Calculated properties

compound  space group  case  functional  remark  result  observed
BaVO2S  Pmm2, #25  uniaxial strain ∥ [010]: +1.5%  MACE-MPA-0 (machine-learned potential)  doubtful: it relaxed to a cell whose proportions differ from the given one's by over 8%  average volume per atom 18.6 Å^3/atom  -
PdNi  P-6m2, #187  +0.75% isotropic strain within the (10-10) plane  AM05  -  density of states N(E) averaged over approximately EF ± 0.2 eV 1.941 states/eV per atom; average Fermi velocity 2.192 10⁵ m/s; spin polarization near the Fermi level -82.04 %; largest local spin magnetic moment μ_spin 0.871 μ_B; elastic strain energy 1.434 meV/atom; average of the two in-plane principal stresses (tension taken as positive) 2.297 GPa  -
Hf2ZrTiSi4  Pm, #6  (010) plane strained biaxially by +1.6%, remaining dimensions unchanged  TPSS  -  density of states N(E) averaged over approximately EF ± 0.2 eV 0.279 states/eV per atom  -
Pt2CoPdGe2Si2  Pm  -  MACE-MPA-0 (machine-learned potential)  -  average volume per atom 15.0 Å^3/atom  -
Sc3AlN4  R-3m, #166  uniaxial strain ∥ [11-20]: +1%  PET-OMAD-S (machine-learned potential)  -  elastic strain energy 1.215 meV/atom; axial stress under uniaxial loading (tensile positive) 3.699 GPa  -
Hg2ClBr3  -  isolated sheet  PBE+D3(BJ)  doubtful: it relaxed to a cell whose proportions differ from the given one's by over 8%  computed band gap 2.71 eV  -
SrAl2HfO6  I-42m, #121  -  SevenNet-0 (machine-learned potential)  -  formation energy from the elements -3.06 eV/atom  -
MgZn3S4  P3m1, #156  uniaxial strain ∥ [0001]: -2.4%  LDA (VWN)  -  computed band gap 2.20 eV  Zn0.75Mg0.25S (alloy, P63mc): band gap = 3.95 eV (film, 300 K, optical transmission)